Computed values

LaP₂O₄I in No. 123 / r²SCAN / formation enthalpy: -1.53 eV atom⁻¹
CaGeTeSe in No. 10 / PBEsol / formation enthalpy: -0.90 eV atom⁻¹
Pd3TeS5 in Cm / HSE06+D3(BJ) / formation enthalpy: -0.34 eV atom⁻¹
Y₂InAlS₆ in No. 146 / PBEsol / formation enthalpy: -1.43 eV atom⁻¹
SnSiC₂ in No. 8 / PET-OMat-S (machine-learned potential) / formation enthalpy: 0.60 eV atom⁻¹
Y₆AlSnC₂ in No. 225 / HSE06 / formation enthalpy: -0.70 eV atom⁻¹
SnGe4Si7 in P3m1 / PBEsol / formation enthalpy: 0.06 eV atom⁻¹
CsKH₂ in No. 160 / MS2 / formation enthalpy: -0.25 eV atom⁻¹
BaSr2NiS3O in C2/c / PBEsol / formation enthalpy: -1.65 eV atom⁻¹
LiNbO3-type magnesium titanium trioxide / rSCAN / formation enthalpy: -3.27 eV atom⁻¹; vs lab value: MgTiO3 (R-3): formation enthalpy = -3.26 eV/atom (298 K, Kubaschewski's thermochemical tables)
Zr2MoPt in Fm-3m / PBEsol / formation enthalpy: -0.57 eV atom⁻¹
Li2Ag2SeTe in P-6m2 / LDA (remark: doubtful: it relaxed to a cell whose proportions differ from the given one's by over 8%) / formation enthalpy: -0.48 eV atom⁻¹